DFT results

r2SCAN+D3(BJ) predicts that copper diselenite (CuSe₂O₅) (C2/c, no. 15) (-1.5% (010) biaxial strain) (remark: not the ground state) has a lattice constant a of 12.07 Å, a lattice constant b of 4.970 Å, a lattice constant c of 7.677 Å, a density of 4.702 g/cm³, a mean distance to the nearest neighbour of 1.733 Å and a shortest distance from Se to its first shell of neighbours of 1.677 Å. Experimentally, CuSe2O5 (monoclinic C2/c) has a = 12.272, b = 4.856, c = 7.975 Å (powder X-ray diffraction, on the paper's own axes).

DFT (PBE) predicts that CoAgAl (I4mm) (-0.8% uniaxial strain along [001]) has a lattice constant a of 2.931 Å, a lattice constant c of 9.754 Å, a density of 7.682 g/cm³, a mean distance to the nearest neighbour of 2.517 Å, a shortest distance from Al to its first shell of neighbours of 2.397 Å and a longest distance from Al to its first shell of neighbours of 2.397 Å.

PBE+U gives ScAg2NiF7 (Imma) a lattice constant a of 7.534 Å, a lattice constant b of 10.67 Å and a lattice constant c of 7.911 Å. When it is measured, a = 7.463, b = 10.54, c = 7.771 Å (powder, on the paper's own axes).

DFT (PBEsol) predicts that CoGe₄Ni₂Pd (Pm, no. 6) has a lattice constant a of 5.470 Å, a lattice constant b of 3.367 Å, a lattice constant c of 5.926 Å, a density of 8.723 g/cm³, a mean distance to the nearest neighbour of 2.348 Å and a β of the conventional cell of 90.32 °.

DFT (PBE) gives NiPt₃Si₄ (Pm, no. 6) (+2% (010) biaxial strain) a lattice constant a of 5.610 Å, a lattice constant b of 3.486 Å, a lattice constant c of 6.067 Å, a density of 10.59 g/cm³, a mean distance to the nearest neighbour of 2.401 Å and a shortest distance from Pt to its first shell of neighbours of 2.375 Å.

r2SCAN meta-GGA predicts that Bi₂In₂Ni₃ (C2/m, no. 12) (+3% (100) biaxial strain) has a lattice constant a of 12.55 Å, a lattice constant b of 4.257 Å, a lattice constant c of 5.635 Å, a density of 9.724 g/cm³, a mean distance to the nearest neighbour of 2.622 Å and a shortest distance from Bi to its first shell of neighbours of 2.636 Å.

r2SCAN meta-GGA predicts that Ag₃In₂Sn (P4/mmm, no. 123) has a lattice constant a of 3.115 Å, a lattice constant c of 12.92 Å, a density of 8.901 g/cm³, a mean distance to the nearest neighbour of 3.051 Å, a shortest distance from Ag to its first shell of neighbours of 3.036 Å and a longest distance from Ag to its first shell of neighbours of 3.158 Å.

r2SCAN meta-GGA gives ordered Si₀.₅Sn₀.₅ (I4̄m2, no. 119) (at 4 gigapascals) a lattice constant a of 5.245 Å, a lattice constant c of 2.982 Å, a density of 5.943 g/cm³, a mean distance to the nearest neighbour of 2.726 Å, a shortest distance from Si to its first shell of neighbours of 2.726 Å and a longest distance from Si to its first shell of neighbours of 2.982 Å.

DFT (PBEsol) gives Ag₃Li (I4/mmm, no. 139) (+1.5% (001) biaxial strain) a lattice constant a of 4.052 Å, a lattice constant c of 7.883 Å, a density of 8.480 g/cm³, a mean distance to the nearest neighbour of 2.827 Å, a shortest distance from Ag to its first shell of neighbours of 2.827 Å and a longest distance from Ag to its first shell of neighbours of 2.866 Å.

DFT (PBE) gives Pd₅PtSi₃ (Amm2, no. 38) a lattice constant a of 3.575 Å, a lattice constant b of 11.21 Å, a lattice constant c of 6.527 Å, a density of 10.31 g/cm³, a mean distance to the nearest neighbour of 2.470 Å and a shortest distance from Pt to its first shell of neighbours of 2.406 Å.

DFT (PBEsol) predicts that orthorhombic gadolinium scandate (uniaxial strain ∥ [010]: +1.6%) has a lattice constant a of 5.702 Å, a lattice constant b of 8.035 Å, a lattice constant c of 5.429 Å, a density of 6.681 g/cm³, a mean distance to the nearest neighbour of 2.123 Å and a shortest distance from Gd to its first shell of neighbours of 2.252 Å. In the lab, GdScO3 (orthorhombic perovskite, Pnma) shows a = 5.481, c = 7.929 Å (Pbnm setting, on the paper's own axes). In the lab, unstrained GdScO3 (perovskite, Pnma) shows a density of 6.638 g/cm³ (from unit-cell volume).

PBE+U predicts that Ba₂GaO₅V (Ima2, no. 46) has a lattice constant a of 15.87 Å, a lattice constant b of 5.934 Å and a lattice constant c of 5.803 Å.